When α-sodium hydroxide (space group Cmcm) (+4.5% biaxial strain in the (001) plane) is calculated with PBEsol, the elastic strain energy is 7.409 meV atom⁻¹ and the average of the two in-plane principal stresses (tension taken as positive) is 2.451 GPa.
When Hf2Nb3C5 (space group R-3m) is calculated with PBEsol, the mean atomic volume is 11 Å3/atom.
We ran HSE06 on CuPt-ordered InAlP2 (space group R3m) and found that its calculated bandgap is 2.1 eV. Experiment gives Al0.5In0.5P (alloy, F-43m) a smallest direct gap of 2.69 eV (film, 5 K).
We ran PBE on Fe3Co2 (space group I4/mmm) (+0.75% biaxial strain in the (001) plane) and found that its mean density of states in a window of roughly ±0.2 eV centred on EF is 0.608 states/eV per atom, its spin polarization around the Fermi energy is -54.05 % and its largest local magnetic moment (spin contribution) is 2.793 μ_B.